Simulation summary

Calculations on Mg$_{2}$Zn$_{3}$S$_{4}$Se (No. 160) (+4.5% [11$\bar{2}$0] uniaxial strain) with PBE yield a cell volume per atom of 22.3 Å^3/atom.
With PBE+U, we obtain for tetragonal perovskite barium titanate (+0.8% (100) biaxial strain) a minimum optical phonon frequency ω$_{min}$ at the Γ point (imaginary modes negative) of 33.01 cm^-1.
With PBEsol, we obtain for palladium diselenide (PdSe$_{2}$) (No. 205) a cell volume per atom of 19.4 Å^3/atom. When PdSe2 (Pbca) is measured, the volume is 21.20 Å³/atom (diffraction).
Calculations on lithium calcium silicate (Li$_{2}$CaSiO$_{4}$) (No. 152) with PBEsol yield a formation energy per atom of -2.77 eV/atom.
With PBEsol, we obtain for GaInN2 (R-3m) (on the lattice of GaScN2) (remark: doubtful) a total (electronic + ionic) dielectric constant of 32.5.
Calculations on NaPd$_{4}$Sb$_{2}$ (No. 166) with MS2 yield an average DOS within approximately ±0.2 eV of the Fermi level of 0.503 states/eV per atom.
With rev-vdW-DF2, we obtain for WTaSe$_{2}$Te$_{2}$ (No. 187) (+1.6% [1$\bar{1}$00] uniaxial strain) a cell parameter a of 3.532 angstrom, a unit-cell parameter c of 13.45 angstrom, a ρ$_{calc}$ of 8.978 g/cm³, a mean nearest-neighbour (NN) spacing of 2.675 angstrom, a minimum first-shell distance around Se of 2.615 angstrom and a longest Se–neighbour distance in the first coordination sphere of 2.628 angstrom.
Calculations on CdGeS$_{2}$ (No. 140) with PBEsol yield a formation energy per atom of -0.09 eV/atom.
With CHGNet 0.3.0 (machine-learned potential), we obtain for LaBiAl$_{2}$O$_{6}$ (No. 121) (+1.5% (001) biaxial strain) an elastic strain energy of 3.871 meV atom⁻¹ and a mean in-plane stress (negative in compression) of 3.581 GPa.
Calculations on Li$_{2}$Ga$_{5}$ (No. 127) with r2SCAN yield a cell volume per atom of 16.3 Å^3/atom.
Calculations on CdZnO$_{2}$ (No. 156) (pressurized to 10 GPa) with AM05 yield a minimum optical phonon frequency ω$_{min}$ at the Γ point (imaginary modes negative) of 34.55 cm^-1.
Calculations on niobium pentoxide (Nb$_{2}$O$_{5}$) (No. 59) (-2% [001] uniaxial strain) with PBE yield a theoretical E$_{gap}$ of 1.95 eV. Experimentally, unstrained Nb2O5 (phase not stated) has a band gap of 3.4 eV (approximate).